Compound & Space group & Case & Theory & Remark & Result & measured \\
\hline
Al3O5H & C2/c & - & HSE06 hybrid DFT & - & calculated energy band gap 8.04 eV & - \\
monoclinic copper magnesium vanadium oxide CuMgV2O6 & C2 & - & r2SCAN+U & the magnetic order is undecided & total magnetic moment per atom 0.10 μB/atom & - \\
hexagonal rhenium iridium nitride Re3IrN & P-6m2 & - & r2SCAN meta-GGA & - & K_0 407 GPa & - \\
monoclinic barium chromium ruthenium hydride BaCrRuH6 & Cc & - & r2SCAN meta-GGA & - & K_0 55 GPa & - \\
Mo3ReO12 & P21 & no spin & r2SCAN+U & - & calculated energy band gap 0.00 eV & - \\
triclinic YZn3GaBi4 intermetallic & P1 & - & r2SCAN+rVV10 & - & formation energy per atom -0.21 eV per atom & - \\
AlVO(BO3) & P21/c & - & r2SCAN+U & - & formation energy per atom -2.80 eV per atom & - \\
Fe2Rh3Si & P-3m1 & - & r2SCAN meta-GGA & - & formation energy per atom -0.44 eV per atom & - \\
In3SbS4 & P4/mmm & - & r2SCAN+rVV10 & - & formation energy per atom -0.41 eV per atom & - \\
monoclinic cobalt germanide CoGe & P2_1/c & (10-1)-oriented surface & r2SCAN meta-GGA & - & surface energy γ 1.27 J/m² & - \\
orthorhombic Sr5GeAs2 & Pbam & - & r2SCAN meta-GGA & - & crystal density 4.16 g cm⁻³; E_hull (compound itself excluded from the hull) 31 meV/atom; cohesive energy 3.38 eV per atom & - \\
hexagonal hafnium titanium cadmium carbide HfTi2CdC2 & P6_3/mmc & - & r2SCAN meta-GGA & - & K_0 143 GPa & - \\
trigonal zinc nickel oxide Zn2NiO3 & P-3m1 & - & r2SCAN+U & - & crystal density 6.89 g cm⁻³; E_hull (compound itself excluded from the hull) 76 meV/atom & - \\
monoclinic titanium tantalum sulfide Ti2TaS5 & C2/m & - & r2SCAN+rVV10 & - & formation energy per atom -1.51 eV per atom & - \\
orthorhombic BO & Pnnm & - & r2SCAN+rVV10 & - & crystal density 2.23 g cm⁻³; E_hull (compound itself excluded from the hull) 230 meV/atom; cohesive energy 6.53 eV per atom & - \\
monoclinic cadmium chromium sulfide Cd7Cr22S40 & C2 & - & HSE06 hybrid DFT & - & calculated energy band gap 0.81 eV & - \\
tetragonal potassium indium gallium oxide K2InGaO4 & I-4 & - & r2SCAN meta-GGA & - & total magnetic moment per atom 0.00 μB/atom & - \\
trigonal AuZn intermetallic & P31m & - & r2SCAN meta-GGA & - & K_0 134 GPa & AuZn (Pm-3m): bulk modulus 131.5 GPa (single crystal, from measured elastic constants) \\
tetragonal chromium technetium manganese hydride Cr4TcMn5H10 & P4/m & (210)-oriented surface & r2SCAN meta-GGA & - & surface energy γ 1.45 J/m² & - \\
Hf2N2Te & Cmc21 & - & HSE06 hybrid DFT & - & calculated energy band gap 2.17 eV & - \\
Ga3N2 & P3m1 & - & r2SCAN meta-GGA & - & cell volume per atom 12.9 Å³ per atom & - \\
BCN & P2/m & - & r2SCAN, at 300 K with vibrations & - & r2SCAN volume at 300 K including vibrational effects 5.89 Å³ per atom & - \\
CeBN & Cmcm & no spin & r2SCAN meta-GGA & - & formation energy per atom -1.35 eV per atom & - \\
cubic Si5C2F12 & P-43m & - & HSE06 hybrid DFT & - & calculated energy band gap 7.85 eV & - \\